First-principles data

Ni$_{2}$Mn$_{2}$Co$_{2}$CuFe (space group P4mm) by r²SCAN => average volume per atom 11.6 A^3/atom
cubic Laves phase Al$_{2}$Lu (space group Fd-3m), neutral Al vacancy (V$_{\mathrm{Al}}$), 24-atom cell by GGA-PBEsol => density of states within about 0.4 eV of the Fermi energy 0.601 states/eV per atom
TaMoN2 (space group P-3m1), (10-10) surface, 5.0 Å film by GGA-PBEsol => surface formation energy 2.18 J/m2
InBP$_{2}$ (space group R3m), Te on the P site (Te$_{\mathrm{P}}$) (4-fold site), 1 in 14 by GGA-PBEsol => density of states within about 0.4 eV of the Fermi energy 0.219 states/eV per atom
Ag by GGA-PBEsol => average volume per atom 16.6 A^3/atom [experiment: volume = 17.06 Å³/atom (diffraction)]
Al$_{2}$GaP$_{3}$ (space group P3m1), Si on the P site (Si$_{\mathrm{P}}$) (next to 1 Al and 3 Ga), 8.33% Si by r²SCAN (remark: doubtful: the moment doesn't fit the electron count, so bands are partly filled on this k-mesh) => net magnetic moment of the simulation cell (spin only) 0.555 μ_B, maximum local spin moment 0.088 μ_B
AlGaO$_{3}$ (space group Cm) by GGA-PBE => unit-cell parameter a 12.22 Å, lattice parameter b 3.011 Å, cell length c 5.772 Å, crystal density 4.657 g/cm³, mean NN distance 1.842 Å, ∠(a, c) of the conventional cell 103.8 degrees
Ni by GGA-PBE => density of states within about 0.2 eV of the Fermi energy 1.606 states/eV per atom, average v$_{F}$ 2.919 10⁵ m/s, near-E$_{F}$ spin polarization -79.59 %, maximum local spin moment 0.659 μ_B [experiment: ordered moment = 0.6 μB (fcc, for Ni, 0 K, neutron diffraction)]
BiMn$_{2}$As(11-20) (space group P-6m2), 5.7 Å film by WC (remark: doubtful: it includes the strain energy of another functional's geometry) => surface formation energy 1.16 J/m2
Al$_{2}$Ga$_{2}$InAs$_{5}$ (space group Cm) by GGA-PBE => formation energy from the elements -0.37 eV/atom
BPC$_{2}$, (110)-oriented film, about 11 Å thick ({112} on the underlying tetragonal axes) by HSE06@PBE => electron affinity (EA) 4.37 eV
NbVO$_{4}$(1 1 0) (space group I4$_{1}$md), 7.0 Å film by HSE => net magnetic moment μ 0.33 Bohr magnetons per atom